Crystal  Symmetry  Case  Theory  Result  expt.
tetragonal Fe-Pd compound Fe3Pd  P4/mbm, tetragonal  -  r²SCAN  ΔEf 0.0 eV atom⁻¹  -
Li3La3As4  I-43d  -  r²SCAN+rVV10  atomic volume 21 Å³/atom  -
CsCrS2  R-3m  start: HSE06  derived from spin-polarised G0W0 from HSE06  G0W0 correction to the HSE06 band gap 0.65 eV  -
monoclinic Ra5O(O2)F6  Cm, monoclinic  -  r²SCAN+rVV10  crystal density 7.41 g/cm3; atomization energy per atom 5.01 eV atom⁻¹  -
tetragonal Li8Al3As (lithium aluminum arsenide)  I-4m2, tetragonal  -  GGA-PBE  crystal density 1.86 g/cm3; energy relative to competing phases 34 meV atom⁻¹; atomization energy per atom 2.51 eV atom⁻¹; total density of states (TDOS) at EF 0.19 per eV per atom  -
tetragonal Th-Bi compound ThBi2  P4/nmm, tetragonal  -  PET-OMat, quasi-harmonic to first order, on a structure that the potential relaxed and DFT didn't  mean linear thermal expansivity at 300 K calculated with a machine-learned force field (MLFF) 10.9 ppm/°C; mean linear thermal expansion coefficient from 300 to 1000 K predicted by a machine-learning potential 11.0 ppm/°C; MLIP-predicted mode-averaged Gruneisen parameter at T = 300 K 1.59; thermal pressure coefficient at 300 K from a machine-learning potential 2.00 MPa/K; αa(300 K) from a machine-learned interatomic potential 17.0 ppm/°C; linear thermal expansion coefficient along the b axis at 300 K from a machine-learned potential 17.0 ppm/°C  -
monoclinic CsBSe3  P21/c, monoclinic  -  r²SCAN+rVV10  ΔEf -0.7 eV atom⁻¹  -
Y2NBr3  C2/m  -  r²SCAN+D3  ΔEf -2.1 eV atom⁻¹  -
BaZnSi  I41md  -  r²SCAN  crystal density 4.81 g/cm3; atomization energy per atom 3.10 eV atom⁻¹; total density of states (TDOS) at EF 0.126 per eV per atom  -
orthorhombic Li3P7 (lithium phosphide)  P212121, orthorhombic  -  r²SCANh  ΔEf -0.4 eV atom⁻¹  -
Li4Ti3Cl8  R3m  -  r²SCAN  atomic volume 18 Å³/atom  -
orthorhombic NaAgMoO4 (sodium silver molybdenum oxide)  Imma, orthorhombic  -  r²SCAN  bulk modulus 68 GPa  -
B3P3N8  P-6  -  GGA-PBE  atomic volume 8 Å³/atom  -
monoclinic CsCuF3 (cesium copper fluoride)  C2/c, monoclinic  -  HSE  maximum on-site magnetic moment 0.80 μB; magnetization 0.12 T; energy by which FM order is favored over the best competing order 0.0 meV per magnetic atom  -
cubic CmH2  Fm-3m, cubic  -  r²SCAN  ΔEf -0.6 eV atom⁻¹  -
hexagonal Ta5Ge3B  P63/mcm, hexagonal  -  GGA-PBE  net magnetization 0.0 μB per atom  -
orthorhombic ZrNb2Ni2B4 (zirconium niobium nickel boride)  Immm, orthorhombic  -  r²SCAN  bulk modulus 249 GPa  -
GdBi2O4I  P4/mmm  -  GGA-PBE  atomic volume 19 Å³/atom  volume 18.45 Å³/atom (diffraction)
FeCoAs4  C2/m  no spin  r²SCAN  crystal density 7.57 g/cm3; atomization energy per atom 3.67 eV atom⁻¹  -
tetragonal WOBr3  P42/mnm, tetragonal  -  r²SCAN+rVV10  ΔEf -1.1 eV atom⁻¹  WOBr3 (phase not stated): formation enthalpy -527 kJ/mol (single crystal)
hexagonal Y-Ni-Rh-Ga compound Y3Ni2RhGa3  P-62m, hexagonal  no spin  r²SCAN  ΔEf -0.7 eV atom⁻¹  -
tetragonal U4Si2C3  P4/mmm, tetragonal  -  GGA-PBE  crystal density 11.90 g/cm3; energy relative to competing phases 42 meV atom⁻¹; atomization energy per atom 6.61 eV atom⁻¹; total density of states (TDOS) at EF 1.43 per eV per atom  -
tetragonal LiBaNbO4 (lithium barium niobium oxide)  I-4, tetragonal  -  GGA-PBE  ΔEf -2.7 eV atom⁻¹  -
monoclinic Cs2In3I11 (cesium indium iodide)  C2, monoclinic  -  GGA-PBE  atomic volume 112 Å³/atom  -
Cs2CrBr4  Cmce  -  GGA-PBE  atomic volume 38 Å³/atom  -
tetragonal Cs4Mn3F12 (cesium manganese fluoride)  I4/mmm, tetragonal  -  r²SCAN+U  maximum on-site magnetic moment 4.06 μB; magnetization 0.00 T; energy by which FM order is favored over the best competing order -5.2 meV per magnetic atom  -
cotunnite-type ZrO2  -  -  r²SCAN+rVV10  net magnetization 0.0 μB per atom  -
hexagonal Zr-Mo-Ni-Ga compound ZrMoNi2Ga2  P-62m, hexagonal  -  GGA-PBE  ΔEf -0.4 eV atom⁻¹  -
monoclinic K3Cr4F12 (potassium chromium fluoride)  P2/c, monoclinic  -  r²SCAN+U+rVV10  atomic volume 14 Å³/atom  -
hexagonal Ta-Fe-Co compound Ta2Fe3Co  P63/mmc, hexagonal  -  r²SCAN  theoretical VBM–CBM gap 0.0 eV  -
cubic RbCo2F6 (rubidium cobalt fluoride)  F-43m, cubic  -  r²SCAN+U  maximum on-site magnetic moment 3.11 μB; magnetization 0.09 T; energy by which FM order is favored over the best competing order -102.5 meV per magnetic atom  -
GaAlTe3  Pcca  -  r²SCAN+rVV10  crystal density 4.80 g/cm3; energy relative to competing phases 32 meV atom⁻¹; atomization energy per atom 3.28 eV atom⁻¹  -